## Ta2Li (P21/m)
HSE results
elastic Debye temperature: 178.2 K

## BaSnSr (No. 216)
GGA-PBEsol results
lowest optical phonon at the zone centre (negative if imaginary): 93.19 cm⁻¹

## Co₂GeLaSi (No. 107)
r²SCAN results
volume: 16.5 Å³/atom

## B2 PdAl (Pm-3m), +3.38% shear strain between [110] and [001]
r²SCAN results
lowest optical phonon at the zone centre (negative if imaginary): 216.3 cm⁻¹

## CdLi₂S₃SeSn (No. 8)
LDA results
calculated band gap: 1.45 eV

## LuAsO4 (I41/a)
HSE results
volume: 11.3 Å³/atom
measured: LuAsO4 (I41/amd): volume = 12.53 Å³/atom (diffraction)

## CsRbK2Au2Sb2 (Pm)
LDA results
calculated band gap: 0.93 eV

## NiPdV₄ (No. 10)
HSE results
calculated band gap: 0.00 eV

## ordered InP₀.₇₅Sb₀.₂₅ (No. 215)
GFN1-xTB (tight binding) results
Vickers hardness (empirical estimate): 1.892 GPa
longitudinal speed of sound in a polycrystal: 3.995 km/s
transverse speed of sound in a polycrystal: 1.590 km/s
elastic Debye temperature: 176.2 K

## CuGaO₆W₂ (No. 146)
GGA-PBEsol results
energy of formation: -1.52 eV/atom

## PtSe₈Ti₃ (No. 164)
r2SCAN+rVV10 results
density of states within about 0.4 eV of the Fermi level: 0.293 states/eV per atom

## WC-type MoN (P-6m2), +0.75% shear strain between [1-100] and [11-20]
MS2 results
density of states within about 0.2 eV of the Fermi level: 0.545 states/eV per atom
mean Fermi velocity: 6.379 10⁵ m/s